DFT results

According to DFT-LDA, wurtzite InN (+2.25% biaxial strain parallel to (0001)) (remark: without LO-TO splitting) has a highest zone-center phonon frequency of 558 cm⁻¹. Experiment gives InN (F-43m) a highest zone-centre phonon of 457 cm⁻¹ (film, Raman scattering).

According to DFT (PBEsol), La2Cs2SSe3 [P3m1] (remark: without LO-TO splitting) has a highest zone-center phonon frequency of 227 cm⁻¹.

According to MACE-MPA-0 (machine-learned potential), CuY3O [P4/mbm] (remark: without LO-TO splitting) has a highest zone-center phonon frequency of 333 cm⁻¹.

At the PET-OMAD-S (machine-learned potential) level, Cd3SnSeTe3 [R3m] (remark: without LO-TO splitting) shows a highest zone-center phonon frequency of 166 cm⁻¹.